Computed values

Q: What does DFT-PBEsol give for Sc4GeBiTe2 [P2/m]?
A: The calculated band gap is 0.00 eV.

Q: What does DFT-HSE06 give for Pd2CuIn4 [R-3m]?
A: The calculated band gap is 0.00 eV.

Task: estimate the DFT-r2SCAN result for the Mg4YPt2(0 0 1) surface [P42/mnm] (8.9 Å thick film).
Answer: calculated band gap 0.00 eV

Q: What does DFT-HSE06 give for the PtPdNi2(11-20) surface [R3m] (4.0 Å thick film)?
A: The calculated band gap is 0.00 eV.

Q: What does DFT-HSE06 give for the RuRh2Ga3(1 1 0) surface [P4/mmm] (8.5 Å thick film)?
A: The calculated band gap is 0.00 eV.

Task: estimate the DFT-HSE06 result for GaTaO4 [Pnc2].
Answer: calculated band gap 5.12 eV
As measured, GaTaO4 (P2/c) has a band gap of 4.61 eV (powder, diffuse reflectance).

Q: What does r2SCAN+SOC give for the CaPb2Te3(11-20) surface [P-3m1] (11.3 Å thick film)?
A: The calculated band gap is 0.49 eV.

Q: What does r2SCAN+SOC give for the TiPdAu(1 0 0) surface [I4mm] (8.3 Å thick film)?
A: The calculated band gap is 0.00 eV.